Calculated properties

compound, space group, system, functional, remark, result, experiment
NaCl-type NpP, -, -, r²SCAN, -, net magnetic moment 1.91 μB per atom, -
monoclinic Co5 Rh1, C2/m, -, LDA, -, density of states within about 0.2 eV of the Fermi level 1.460 states/eV per atom; spin polarisation near the Fermi level -30.89 %; largest spin moment on one atom 1.682 μB, -
cubic Ir4 Mg1 Y1, F-43m, -, HSE12s, -, density of states within about 0.2 eV of the Fermi level 0.700 states/eV per atom, -
tetragonal Fe1 Mo1 P2 Sr1, I-4m2, parallel spin configuration, GGA-PBEsol, -, density of states within about 0.4 eV of the Fermi level 0.711 states/eV per atom; spin polarisation near the Fermi level -25.86 %; largest spin moment on one atom 1.732 μB, -
monoclinic Au2 Cu3, C2/m, -, PET-OMAD-S (machine-learned potential), -, lowest optical phonon at the zone centre (negative if imaginary) 93.72 cm⁻¹, -
trigonal Ni2 Pd1 Sn2, P3m1, "(0001) biaxial strain, ε_∥ = +1.5%, ε_⊥ = 0", HSE, -, density of states within about 0.2 eV of the Fermi level 0.329 states/eV per atom, -
hexagonal As1 Au1 Sr1, P-6m2, +1.6% isotropic strain within the (0001) plane, v2-sregTM, -, computed band gap 0.00 eV, -
LiHf2Cl6, P-31m, at 1 GPa, OFR2, -, volume 20.3 Å³ per atom, -
C20H8N2S4, P21/c, at 1 GPa, r2SCAN+D3(BJ), -, volume 10.9 Å³ per atom, "C20H8N2S4 (P21/c) at ambient pressure: volume = 11.75 Å³/atom (173 K, diffraction)"
monoclinic Cd4 S2 Sn3 Te5, Cm, -, GGA-PBEsol, doubtful: the gap is so narrow that the bands may be inverted, mean electron effective mass 0.23 electron masses, -
CS2, P42/mnm, at 1.5 GPa, rev-vdW-DF2, -, volume 22.4 Å³ per atom, -
BaSrCo4O8, P-31m, on the lattice of BaSrFe4O8, HSE, -, largest spin moment on one atom 3.084 μB, -
orthorhombic Fe1 Pt1 Rh1 V1, Pmmm, P = 12 GPa, GGA-PBEsol, doubtful, orbital moment of the most magnetic element 0.056 μB, -
monoclinic Ag6 Co3 Cu6 Ru1, Pm, uniaxial strain ∥ [100]: +1%, HSE, -, net magnetic moment 0.46 μB per atom, -
Al2Ti2O7, C2/c, +1.5% uniaxial strain along [001], GGA-PBEsol, -, mean electron effective mass 2.49 electron masses, -
hexagonal F6 Mn1 Rb2, P63mc, ferromagnetic, mTASK, -, largest spin moment on one atom 3.035 μB, -
tetragonal As2 Cs1 Mg4 P1, P4/mmm, -, r²SCAN, without LO-TO splitting, highest zone-center phonon frequency 326 cm⁻¹, -
monoclinic C10H12N2, Cc, -, GW (G0W0@r2SCAN), -, computed band gap 5.05 eV, -
triclinic Cu1 Mn1 O2, P-1, -, GGA-PBEsol, -, lattice constant a 2.845 Å; lattice constant b 3.084 Å; lattice constant c 5.868 Å; density 5.596 g/cm³; mean distance to the nearest neighbour 1.845 Å, "a = 2.88 Å (2 K, neutron powder diffraction, on the paper's own axes); Cu1 Mn1 O2 (crednerite, C2/m): density = 5.49 g/cm³ (calculated from cell)"
tetragonal Ag2 Al1 Ba1 Te4, I-42m, -, PET-MAD-S 1.6 (machine-learned potential), -, bulk modulus 36 GPa, -
ZrSb2O6F2, P-3m1, -, r2SCAN+D3(BJ), doubtful, mean distance to the nearest neighbour 1.876 Å; mean distance from the Sb site to its 4 nearest neighbours 1.860 Å, -
K2LiRhF6, Fm-3m, -, r²SCAN, -, formation energy -2.70 eV per atom, -
TiRhAuSn, F-43m, -, GGA-PBEsol, without LO-TO splitting, highest zone-center phonon frequency 172 cm⁻¹, -
tetragonal F6 Mg1 Mn1 Rb2, P4/mmm, -, GGA-PBEsol, not the ground state, largest spin moment on one atom 4.126 μB, -
NbMo3SSe7, P3m1, -1.6% biaxial strain in the (0001) plane, rVV10, -, volume 20.8 Å³ per atom, -
triclinic Co1 O7 S2, P-1, -, PET-OMat-S (machine-learned potential), -, lowest optical phonon at the zone centre (negative if imaginary) 58.80 cm⁻¹, -
tetragonal Co3 Ni1 Ru3, I4mm, -, HSEsol, "doubtful: the run may have ended in a false, metastable or unconverged electronic or spin state", net magnetic moment 1.39 μB per atom, -
Li4NCl, R-3m, -1.5% biaxial strain in the (10-10) plane, GGA-PBEsol, -, "energy relative to the unstrained cell 2.041 meV/atom; mean in-plane stress, positive in tension -1.474 GPa", -
Cs2LiVI6, P-3m1, +3% uniaxial strain along [0001], r²SCAN, -, volume 41.2 Å³ per atom, -
trigonal O6 Pb1 Sb2, P-31m, -3% isotropic strain within the (0001) plane, LAK, -, computed smallest direct gap 3.718 eV, -
tetragonal Pr1 Sb1 Sc1, I4/mmm, -, PET-OMat-S (machine-learned potential), -, volume 28.0 Å³ per atom, -
hexagonal In1 La1 Pd1 Pt1, P63mc, -, MACE-MPA-0 (machine-learned potential), -, elastic constant C44 29.86 GPa; Poisson's ratio (Hill average) 0.309; longitudinal speed of sound in a polycrystal 3.377 km/s; transverse speed of sound in a polycrystal 1.775 km/s; elastic Debye temperature 208.5 K, -